Computed values

Mo2CrN3 (Cmc21)
functional: DFT-PBEsol
density of states within about 0.4 eV of the Fermi energy: 0.624 states/eV per atom

Co3Ni2Si10 (Immm)
functional: DFT-PBEsol
density of states within about 0.4 eV of the Fermi energy: 0.211 states/eV per atom

pyrite-type OsSe2
functional: DFT-PBE
density of states within about 0.4 eV of the Fermi energy: 0.083 states/eV per atom

Mo5S4Se6 (P-3m1)
functional: DFT (LDA)
density of states within about 0.4 eV of the Fermi energy: 0.430 states/eV per atom

TaS2 (C2/m)
functional: PBE+D3(BJ)
density of states within about 0.4 eV of the Fermi energy: 0.439 states/eV per atom

InB5P2Sb4 (P3m1), cell parameters taken from InB5As2Sb4
functional: DFT-r2SCAN
density of states within about 0.4 eV of the Fermi energy: 0.068 states/eV per atom

Co4NbTa (P-6m2), biaxially strained by +2% in the (0001) plane
functional: DFT-PBEsol
density of states within about 0.4 eV of the Fermi energy: 1.428 states/eV per atom
spin polarization near the Fermi level: -8.18 %
maximum spin magnetic moment on a single atom: 0.828 μ_B
half-trace of the in-plane stress tensor (compression negative): 7.891 GPa

PtFeB (Cm)
functional: DFT-r2SCAN
density of states within about 0.4 eV of the Fermi energy: 0.490 states/eV per atom
spin polarization near the Fermi level: -45.07 %
maximum spin magnetic moment on a single atom: 2.873 μ_B

VTa3S10 (Pm)
functional: DFT-PBE
density of states within about 0.4 eV of the Fermi energy: 0.385 states/eV per atom

MoW3Ge3Si5 (P4mm), +2.4% (001) biaxial strain, out-of-plane dimension fixed
functional: DFT-PBEsol
density of states within about 0.4 eV of the Fermi energy: 0.171 states/eV per atom
strain energy: 23.99 meV per atom
half-trace of the in-plane stress tensor (compression negative): 11.05 GPa

Nb3TaO8 (P2/m)
functional: DFT-PBE
density of states within about 0.4 eV of the Fermi energy: 0.606 states/eV per atom

FeGe2 (Fmmm), at p = 20 GPa
functional: DFT-PBEsol
density of states within about 0.4 eV of the Fermi energy: 0.459 states/eV per atom
maximum spin magnetic moment on a single atom: 1.042 μ_B
observed: FeGe2 (I4/mcm) at ambient pressure: ordered moment 1.2 μB (for Fe)

MoWC (Pna21)
functional: DFT-r2SCAN
density of states within about 0.4 eV of the Fermi energy: 0.494 states/eV per atom

TiHf2N3 (C2/m), under uniaxial strain of -3% in the [001] direction
functional: DFT (LDA)
density of states within about 0.4 eV of the Fermi energy: 0.334 states/eV per atom

MoWV2S8 (P-6m2), biaxially strained by -1.5% in the (0001) plane
functional: rev-vdW-DF2
density of states within about 0.4 eV of the Fermi energy: 0.350 states/eV per atom
spin polarization near the Fermi level: -10.66 %
maximum spin magnetic moment on a single atom: 0.531 μ_B
strain energy: 6.631 meV per atom
half-trace of the in-plane stress tensor (compression negative): -3.899 GPa

Ni6HfGe3Si3 (P-6m2), biaxially strained by -0.75% in the (0001) plane
functional: DFT-PBE
density of states within about 0.4 eV of the Fermi energy: 0.564 states/eV per atom